Simulation summary

Within r²SCAN+D3(BJ)-ATM, double perovskite AlLiK2H6 (+0.8% isotropic strain within the (001) plane) is found to have a mean atomic volume of 11.6 A^3/atom.
tetragonal Cu3Ag5 [No. 123] was studied in EAM (force field), where its mean atomic volume equals 15.5 A^3/atom.
Within HSE06, NbMoSi4C6 [P3m1] is found to have a mean atomic volume of 11.3 A^3/atom.
Cu3PS4 [Pmn21] was studied in r²SCAN+D3(BJ), where its mean atomic volume equals 16.8 A^3/atom. When it is measured, the volume is 17.52 Å³/atom (diffraction).
Co5IrNi3 [P31m] was studied in r²SCAN+rVV10, where its mean atomic volume equals 11.1 A^3/atom.
Within TM, trigonal Nb5TaS6 [No. 162] is found to have a mean atomic volume of 15.3 A^3/atom.
1T-titanium disulfide (under uniaxial strain of -1% in the [11-20] direction) was studied in rVV10, where its mean atomic volume equals 19.4 A^3/atom. Experiment gives unstrained TiS2 (P-3m1) a volume of 18.96 Å³/atom (diffraction).
rhombohedral Al3GaBAs5 [No. 160] was studied in PET-OMat-S (machine-learned potential), where its mean atomic volume equals 21.7 A^3/atom.
rhombohedral Mo3Ta2 [No. 166] was studied in HSE06, where its mean atomic volume equals 16.3 A^3/atom.
Within rVV10, tetragonal TaTiS [No. 129] is found to have a mean atomic volume of 17.4 A^3/atom.
SrBiAsO6 [P312] was studied in LDA, where its mean atomic volume equals 13.7 A^3/atom.
Within r2SCAN, Sc3RuRh2Ga3 [P-62m] is found to have a mean atomic volume of 16.4 A^3/atom.
orthorhombic ZrLiNO [No. 59] was studied in HSE06, where its mean atomic volume equals 10.9 A^3/atom.
Within HSE06, SrCaPd2Au8 [Imm2] is found to have a mean atomic volume of 20.6 A^3/atom.
cubic TiZn6O8 [No. 225] (under uniaxial strain of -1.5% in the [111] direction) was studied in rigid-ion Morse (force field), where its mean atomic volume equals 9.8 A^3/atom.
trigonal Al3GaAsSb3 [No. 156] (under uniaxial strain of +1.2% in the [0001] direction) was studied in PBEsol+D3(BJ), where its mean atomic volume equals 26.9 A^3/atom.